Simulation summary

When intermetallic BaZn3Al2 (P6/mmm, #191) is calculated with r²SCAN, with independent particles, the film's extinction coefficient k at 193 nm is 1.81, the film's refractive index n at 193 nm is 0.47 and the thickness for an optical density of 3 at 193 nm is 66 nm.
When wurtzite LiBr (P6_3mc, #186) is calculated with r²SCAN+rVV10, the shear modulus is 7 GPa and the Young's modulus is 19 GPa. Experiment gives LiBr (NaCl structure, Fm-3m) a Young's modulus of 37.67 GPa (polycrystal, 298 K, Voigt-Reuss-Hill average of single-crystal constants, from single-crystal elastic constants). Experiment gives LiBr (rock salt, Fm-3m) a shear modulus of 15.06 GPa (295 K, Hill average of single-crystal elastic constants, ultrasonic pulse).
We ran r2SCAN on Pd7Ge (palladium germanide) (Fm-3m, #225) and found that its density is 11.44 g/cm³, its energy above competing phases is 48 meV/atom, its cohesive energy is 4.26 eV/atom and its states at Fermi level is 1.21 per eV per atom.
We ran r²SCAN, with independent particles on ScRu3Al2 (Cmmm) and found that its film's extinction coefficient k at 193 nm is 2.12 and its film's refractive index n at 193 nm is 1.69.
When Ga2MoO6 (gallium molybdenum oxide) (P4_2/mnm, #136) (temperature: 900, bands: hse06, carriers: holes, doping: 19) is calculated with strained cells' stresses (r²SCAN), the longitudinal modulus, as AMSET was given it is 358 GPa.
When BaCaTi2O6 (barium calcium titanium oxide) (Amm2, #38) is calculated with r²SCAN with the gap of HSE06, with independent particles, the film's extinction coefficient k at 633 nm is 0.00 and the film's refractive index n at 633 nm is 2.24.
When the (10-12) face of ScCu2P2 (scandium copper phosphide) (P-3m1, #164) is calculated with r2SCAN, the surface energy is 0.9 J/m2.
We ran r2SCAN on LaOsSi3 (lanthanum osmium silicide) (I4mm, #107) and found that its shear modulus is 70 GPa and its Young's modulus is 176 GPa.
We ran HSEsol on Sr2CdO2I2 (C2/m, #12) and found that its static permittivity is 11.
We ran r2SCAN on CsCl-type RuAl and found that its volume is 13 Å³/atom. Measurements on it find a volume of 13.39 Å³/atom (diffraction).
We ran r²SCAN+U on BaCuInF7 (P21/c) and found that its energy of formation is -3.0 eV/atom.
When La(CN2)Cl (P2_1/m, #11) is calculated with r²SCAN+rVV10, the energy of formation is -1.5 eV/atom.
When BaSn(PO4)2 (C2/m, #12) is calculated with HSE06, the calculated least direct gap is 6.16 eV. In the lab, it shows an optical gap of 3.65 eV (UV absorption edge, UV-Vis absorption).
We ran r²SCAN+D4 on α-Bi2O2(SeO3) (Aem2) and found that its energy of formation is -1.2 eV/atom. As measured, it has a formation enthalpy of -902.5 kJ/mol, or -1.169 eV/atom (298.15 K, determinations scatter widely, none recommended, solution calorimetry).
When MgZn2Te3 (Cc) is calculated with r²SCAN+rVV10, the calculated least direct gap is 2.17 eV.
When Y2Ir2Si (yttrium iridium silicide) (C2/m, #12) is calculated with r2SCAN, the density is 9.93 g/cm³, the energy above competing phases is 103 meV/atom, the cohesive energy is 6.38 eV/atom and the states at Fermi level is 0.55 per eV per atom.
We ran r²SCAN+DMFT at 600 K with a fixed double counting, paramagnetic, with an assumed rate for phonons on intermetallic MnCo6Al5 (Cmmm, #65) (remark: sensitive to the assumed scattering) and found that its Seebeck coefficient at 600 K by DMFT is -14.2 μV/K.
When SnSi3O8 (P3221) is calculated with r2SCAN, the volume is 14 Å³/atom.
We ran r²SCAN+D4 on RhBi2 (P-1) and found that its spin polarisation of the current, negative for the minority spin is 0.00 %, its root-mean-square Fermi velocity is 4.37 10⁵ m/s, its lowest plasma frequency of any direction is 1.43 eV, its highest plasma frequency is 2.29 eV, its resistivity times mean free path is 70.3 10⁻¹⁶ Ω m² and its resistivity times mean free path, along the best axis is 55.1 10⁻¹⁶ Ω m².
We ran r2SCAN on the (0001) face of Ru and found that its work function is 5.0 eV. As measured, it has a work function of 5.52 eV (single crystal, (0001) face, photoemission).
We ran r²SCAN+rVV10 on (NO2)TaF6 (Cmmm, #65) and found that its energy of formation is -2.4 eV/atom.
We ran r²SCAN+rVV10 on PbHoCuSe3 (lead holmium copper selenide) (Pnma, #62) and found that its bulk modulus is 57 GPa.
When SrHgCl4 (strontium mercury chloride) (I4_1/a, #88) is calculated with HSE06, the calculated band gap is 4.1 eV.
When Ba2SrY2Cu2PtO10 (C2/m) is calculated with HSE06 (remark: without scattering by spins), the lattice thermal conductivity along a at 300 K by the Boltzmann equation in HSE06 is 3.20 W/(m K), the lattice thermal conductivity along b at 300 K by the Boltzmann equation in HSE06 is 3.89 W/(m K), the lattice thermal conductivity along c at 300 K by the Boltzmann equation in HSE06 is 3.40 W/(m K), the mean lattice thermal conductivity with one isotope of each element at 300 K by the Boltzmann equation in HSE06 is 3.40 W/(m K) and the lattice thermal conductivity in its best direction at 300 K by the Boltzmann equation in HSE06 is 3.89 W/(m K).